Simulation summary

1. Ca2AlVO6 in #225: N12 calculated smallest valence-to-conduction band gap at the same k-point 1.188 eV
2. SrAl2Te4 in P4/nbm, -3% biaxial strain in the (110) plane, other dimensions held: MN15 calculated smallest valence-to-conduction band gap at the same k-point 3.323 eV
3. ZnCd4S2Te3 in R3m: SCAN+rVV10 calculated smallest valence-to-conduction band gap at the same k-point 0.351 eV
4. Al3AsSb2 in P3m1, -1.6% biaxial strain in the (0001) plane: PBEsol calculated smallest valence-to-conduction band gap at the same k-point 0.446 eV
5. Mg2Cd3Se5 in #119, biaxially strained by +0.5% in the (001) plane: HSE06 calculated smallest valence-to-conduction band gap at the same k-point 2.236 eV
6. zinc-blende magnesium telluride, uniaxial strain ∥ [110]: +1%: LDA calculated smallest valence-to-conduction band gap at the same k-point 2.148 eV; vs experimental value: unstrained MgTe (F-43m): band gap = 3.5 eV (quoted in the Experimental column of Table 1)
7. Ga2BP3 in #36, uniaxial strain ∥ [010]: +1.5%: HSE06 calculated smallest valence-to-conduction band gap at the same k-point 2.109 eV
8. Ga4AlP2As3 in R3m, +3% biaxial strain in the (0001) plane, other dimensions held: r²SCAN calculated smallest valence-to-conduction band gap at the same k-point 1.049 eV
9. Cd7S4TeSe2 in Cm: mBEEF calculated smallest valence-to-conduction band gap at the same k-point 0.991 eV
10. 10H-zinc(II) sulfide: HSEsol calculated smallest valence-to-conduction band gap at the same k-point 3.250 eV; vs experimental value: ZnS (zinc blende, F-43m): band gap = 3.7 eV
11. Rb4SeTe in #166: r²SCAN calculated smallest valence-to-conduction band gap at the same k-point 2.256 eV
12. Rb2Na2STe in P4mm, on the lattice of Cs2Na2STe: HSE06 calculated smallest valence-to-conduction band gap at the same k-point 2.552 eV